Calculated properties

| Compound | Symmetry | Case | Method | Remark | Result | observed |
|---|---|---|---|---|---|---|
| (10-11) Mo2Al surface | P-3m1 | t_film = 11.0 Å | HSE12s | doubtful: it includes the strain energy of another functional's geometry | surface energy σ 2.73 J/m² | - |
| NaCl-type GaTe | - | S_Te, site fraction 1/27 | GGA-PBEsol | doubtful | substitution energy E_sub -0.21 eV | - |
| Pb4SnSe3Te2 | I4mm | - | MACE-MPA-0 (machine-learned potential) | - | cell volume per atom 31.9 Å^3/atom | - |
| LaGeI | P-3m1 | neutral Ge vacancy, 24-atom cell, from the pure elements | r2SCAN-L | doubtful: it includes the strain energy of another functional's geometry | energy of formation 0.26 eV | - |
| (010) Pb4O2SBr2 surface | C2/m | t_film = 6.1 Å | HSE | - | valence band maximum below the vacuum level 5.47 eV | - |
| Sc2IrRhPt2Zn2 | P-4m2 | - | rVV10 | doubtful: it includes the strain energy of another functional's geometry | enthalpy of mixing ΔH_mix from the F-43m end members ScRhPtZn and ScIrPtZn -0.792 meV per atom | - |
| UBiTe | P4/nmm | Bi_U×, 24-atom supercell, referenced to the pure elements | GGA-PBEsol | - | energy of formation 1.21 eV | - |
| Au7Ag2In2 | C2/m | (110) surface, 6.2 Å film | HISS | doubtful: the cells may differ in a second way, such as a distortion that only some of them made, so their differences needn't come from the stated change | electronic density of states near the Fermi level (within about 0.2 eV) 0.280 states/eV per atom | - |
| ZnSnAsSb | Cc | - | r²SCAN | - | E_f -0.17 eV/atom | - |
| TbTaO4 | C2/c | - | HISS | - | calculated band gap 5.84 eV | band gap 4.0 eV (optical transmittance) |
| ZrCuAl | P-62m | (10-10) surface, 22.7 Å film | GGA-PBEsol | - | work function Φ 3.65 eV | - |
| (11-20) Al5PAsSb3 surface | R3m | t_film = 4.2 Å | mTASK | - | calculated lowest direct bandgap 2.874 eV | - |